DFT results

Task: estimate the DFT (LDA) result for orthorhombic TiRuC (#31).
Answer: electronic density of states near the Fermi level (within about 0.2 eV) 0.558 states/eV per atom

Task: estimate the OFR2 result for MgHfN2 (R-3m) (-0.5% uniaxial strain along [0001]).
Answer: mean atomic volume 11.0 Å³ per atom

Q: What does r2SCAN+D3(BJ)-ATM give for monoclinic CsLiSnS$_2$ (#12) (remark: doubtful: it includes the strain energy of another functional's geometry)?
A: The ΔE$_f$ is -1.18 eV per atom.

Q: What does HSE06+D3(BJ) give for orthorhombic SOF$_2$ (#29)?
A: The theoretical energy gap is 7.02 eV.

Q: What does DFT (PBEsol) give for rhombohedral SrZrO$_3$ (#167)?
A: The mean atomic volume is 13.7 Å³ per atom.
In the lab, SrZrO3 (Pnma) shows a volume of 13.79 Å³/atom (diffraction).

Task: estimate the DFT (r2SCAN) result for orthorhombic GaInNAs (#31) ((001) biaxial strain, ε = -1%).
Answer: mean atomic volume 18.6 Å³ per atom

Q: What does hybrid DFT (HSE06) give for MgScAuPt (P4mm) (on the lattice of MgScIrPt)?
A: The electronic density of states near the Fermi level (within about 0.2 eV) is 0.324 states/eV per atom and the average electron speed at the Fermi level is 8.768 10⁵ m/s.

Task: estimate the PET-OMat-S (machine-learned potential) result for rhombohedral InGa$_4$N$_2$As$_3$ (#160).
Answer: stiffness matrix element C44 34.43 GPa, Poisson's ratio (Hill) 0.282, empirically estimated Vickers hardness 5.745 GPa, polycrystalline longitudinal sound velocity 4.790 km/s, isotropic aggregate V$_S$ 2.637 km/s and Debye temperature Θ$_D$ from the average sound velocity 324.4 K

Q: What does DFT (PBEsol) give for tetragonal YGaP$_2$ (#115)?
A: The lowest ω$_{opt}$(Γ) (< 0 if imaginary) is 61.34 cm⁻¹.

Task: estimate the DFT (PBEsol) result for tetragonal Ca$_2$RhN$_2$ (#139).
Answer: mean atomic volume 15.4 Å³ per atom

Task: estimate the DFT (PBEsol) result for SrCa3Li2 (P4mm) (on the lattice of SrCa3Zn2).
Answer: ρ$_{ph}$(300 K) in the ab plane 19.10 micro-ohm cm, phonon contribution to the c-axis resistivity at 300 K 20.61 micro-ohm cm, total EPC strength λ 0.350 and conduction-electron mean free path at 300 K 10.64 nm

Task: estimate the AM05 result for AlB2-type ZrB2 (P6/mmm).
Answer: electronic density of states near the Fermi level (within about 0.2 eV) 0.102 states/eV per atom